First-principles data

Compound, Space group, Case, observed, Functional, Remark, Result
PdPtSi2, Pmc21, -, -, PET-MAD-S 1.6 (machine-learned potential), -, atomic volume 14.9 Å^3/atom
rock-salt AsSn, Fm-3m, -, -, PBE+D3(BJ), -, mean density of states in a window of roughly ±0.2 eV centred on EF 0.313 states/eV per atom; mean magnitude of the group velocity on the Fermi surface 15.00 10⁵ m/s
SbSe5Ta, I4mm, -, -, MACE-MPA-0 (machine-learned potential), -, atomic volume 47.3 Å^3/atom
CdSeMoO6, -, sheet, -, PBE0@PBE, -, calculated lowest direct bandgap 5.790 eV
AgBiO2, Pmc21, -2% biaxial strain in the (001) plane, -, HSE06@PBE, -, calculated lowest direct bandgap 1.593 eV
C3Ta2V, Immm, -, -, DFT-PBE, -, mean density of states in a window of roughly ±0.2 eV centred on EF 0.445 states/eV per atom
ordered Ba0.5Sr0.5ZrO3, Fm-3m, -, -, DFT (r2SCAN), -, conduction-band effective mass 0.51 m_e
ordered W0.4Mo0.6, R-3m, at 2.5 GPa, -, DFT-PBEsol, -, relative volume change -0.900 %
CoFeNiPt, Pmmm, -, -, SevenNet-l3i5 (machine-learned potential), without LO-TO splitting, ω_max(Γ) 256 cm⁻¹
GaAl4As5, Cm, -, -, GFN1-xTB (tight binding), -, GH 28.31 GPa; Hill-averaged Young's modulus 74.08 GPa; isotropic Poisson ratio (VRH) 0.309; Vickers hardness predicted by an empirical model 4.274 GPa; aggregate compressional wave velocity VP 4.969 km/s; S-wave velocity of the polycrystalline material 2.614 km/s
Co2Pd4Si3, Amm2, spins ferromagnetic, -, DFT-PBEsol, -, unit-cell parameter a 3.582 Å; cell parameter along the b axis 10.32 Å; lattice parameter c 6.243 Å; crystallographic density Dx 9.032 g/cm³; mean NN distance 2.339 Å
O2Sn, R32, -, O2Sn (P42/mnm): volume 11.91 Å³/atom (diffraction), DFT (LDA), -, atomic volume 24.8 Å^3/atom
NiTa2, Fm-3m, -1.6% uniaxial strain along [001], -, PET-OMAD-S (machine-learned potential), -, "energy relative to the unstrained structure 0.918 meV per atom; σ (uniaxial, tension positive) -1.063 GPa"
ordered Sn0.25Si0.75, R3, -, -, HSE06@PBE, -, calculated lowest direct bandgap 0.916 eV
CdCl2, -, "nanosheet, +2% uniaxial strain in its plane, at right angles to a shortest lattice vector", -, DFT (LDA), -, frequency of the lowest Γ-point optical mode (negative values denote imaginary frequencies) 129.1 cm⁻¹
Ba2FeNbO6, P4/mmm, P4/mmm order with 67% unlike pairs, -, revTPSS, -, magnetization M 0.46 Bohr magnetons per atom
Li3N, P6/mmm, -, -, DFT-PBE, without LO-TO splitting, ω_max(Γ) 671 cm⁻¹
NaBaHfBiO6, F-43m, -1.5% uniaxial strain along [110], -, DFT-PBE, -, atomic volume 14.5 Å^3/atom
vacancy-ordered double perovskite Cs2SnBr6, Fm-3m, -, -, HSEsol, -, calculated bandgap energy 2.31 eV
Cl2Fe, C2/m, on the lattice of CuCl2, "unstrained Cl2Fe (hexagonal, R-3m): ordered moment 4.4 μB (for Fe, neutron diffraction)", rev-vdW-DF2, -, mean density of states in a window of roughly ±0.2 eV centred on EF 1.063 states/eV per atom; mean magnitude of the group velocity on the Fermi surface 1.014 10⁵ m/s; spin polarization near EF -99.99 %; maximum local spin moment 3.504 μB
ordered Al0.5In0.5GaS3, R3, +1.5% uniaxial strain along [11-20], -, DFT (LDA), -, atomic volume 18.4 Å^3/atom
CNbTa, P3m1, +4.5% biaxial strain in the (10-10) plane, -, RPBE, -, energy relative to the unstrained structure 70.17 meV per atom; average of the two in-plane principal stresses (tension taken as positive) 16.55 GPa
Zr5TiN6, Pmmm, -, -, AM05, doubtful: it includes the strain energy of another functional's geometry, heat of formation -2.06 eV per atom
CoFe2, Fmmm, -1.5% biaxial strain in the (010) plane, -, DFT-PBEsol, -, calculated bandgap energy 0.00 eV
In2AlGaO6, R3, +0.8% biaxial strain in the (0001) plane, -, DFT-PBEsol, -, strain along the (0001) plane normal -0.691 %
Co3Ni3Ru2, P-4m2, on the lattice of Fe2Co3Ni3, -, DFT (r2SCAN), -, calculated bandgap energy 0.00 eV
B2La3Ni13, P6/mmm, -, -, DFT-PBE, -, heat of formation -0.37 eV per atom
CuAlTi2O6, R3, -1.2% biaxial strain in the (0001) plane, -, DFT-PBEsol, -, frequency of the lowest Γ-point optical mode (negative values denote imaginary frequencies) 96.90 cm⁻¹
B19 PdTi, Pmma, -, PdTi (Pm-3m): volume 16.08 Å³/atom (diffraction), DFT-PBE, -, atomic volume 15.7 Å^3/atom
CP2Th, R-3m, -, -, vdW-DF-cx, doubtful: it includes the strain energy of another functional's geometry, heat of formation -0.05 eV per atom
AlInO3, R3m, -, -, hybrid DFT (HSE06), -, calculated lowest direct bandgap 3.881 eV
BaCa2O9Ti3, Cmmm, +1.5% biaxial strain in the (100) plane, -, PET-OMat-S (machine-learned potential), -, atomic volume 12.5 Å^3/atom